First-principles data

Calculations on Co4H (P-3m1) with DFT (r2SCAN) yield a cell volume per atom of 8.9 Å³/atom.
Calculations on LaSnO (P4/nmm) with hybrid DFT (HSE06) yield a cell volume per atom of 23.3 Å³/atom.
With DFT (r2SCAN), we obtain for FeCuSb (P4/nmm) a cell volume per atom of 15.9 Å³/atom.
Calculations on Li2S (Fm-3m) with HSE06+D3 yield a cell volume per atom of 14.1 Å³/atom. Measurements on Li2S (Fm-3m) find a volume of 15.62 Å³/atom (diffraction).
With DFT (r2SCAN), we obtain for Y2Cu2Ge3 (Cmcm) a cell volume per atom of 18.2 Å³/atom.
Calculations on TbZnPO (P4/nmm) with DFT (r2SCAN) yield a cell volume per atom of 16.4 Å³/atom.
Calculations on Sc3Bi2Se (Fddd) with DFT (r2SCAN) yield a cell volume per atom of 24.8 Å³/atom.
Calculations on zinc blende GaP with B3LYP yield a cell volume per atom of 21.2 Å³/atom. Measurements on GaP (F-43m) find a volume of 20.24 Å³/atom (diffraction).
Calculations on BaLaO (P4/nmm) with DFT (r2SCAN) yield a cell volume per atom of 39.0 Å³/atom.
With r2SCAN0, we obtain for Zn2AuF5 (C2/c) a cell volume per atom of 13.2 Å³/atom.
With r2SCAN+U, we obtain for Cu2CoSiO5 (C2/m) a cell volume per atom of 11.8 Å³/atom.
Calculations on BiMg2VO6 (Pnma) with DFT (r2SCAN) yield a cell volume per atom of 13.2 Å³/atom.
Calculations on Cu2CdIn2Se5 (C2221) with DFT (r2SCAN) yield a cell volume per atom of 25.4 Å³/atom.
Calculations on Rb2SeO4 (Pnma) with DFT (r2SCAN) yield a cell volume per atom of 18.9 Å³/atom. Measurements on it find a volume of 19.18 Å³/atom (diffraction).
With r2SCAN+rVV10, we obtain for BaCoRuP2 (I-4m2) a cell volume per atom of 18.6 Å³/atom.
Calculations on Ca5In2Sb6 (Pbam) with r2SCAN+rVV10 yield a cell volume per atom of 30.2 Å³/atom.
With r2SCAN+rVV10, we obtain for Na2CuP (Cmcm) a cell volume per atom of 19.1 Å³/atom. Experiment gives Na2CuP (Cmcm) a volume of 20.05 Å³/atom (diffraction).
Calculations on In3Ga5O12 (Ia-3d) with hybrid DFT (HSE06) yield a cell volume per atom of 11.1 Å³/atom.
Calculations on V3C (C2221) with DFT (r2SCAN) yield a cell volume per atom of 11.6 Å³/atom.
Calculations on CdSiP2 chalcopyrite with HSE06+D3 yield a cell volume per atom of 20.5 Å³/atom.
With DFT (r2SCAN), we obtain for CdIn2SnAs4 (I-42m) a cell volume per atom of 28.4 Å³/atom.
Calculations on UCo2Ge2 (I4/mmm) with DFT (r2SCAN) yield a cell volume per atom of 16.0 Å³/atom. When it is measured, the volume is 15.81 Å³/atom (diffraction).
Calculations on Y2HfN2 (R-3m) with DFT (PBEsol) yield a cell volume per atom of 16.2 Å³/atom.
With DFT (r2SCAN), we obtain for Cu2GeSe2S (Imm2) a cell volume per atom of 20.4 Å³/atom.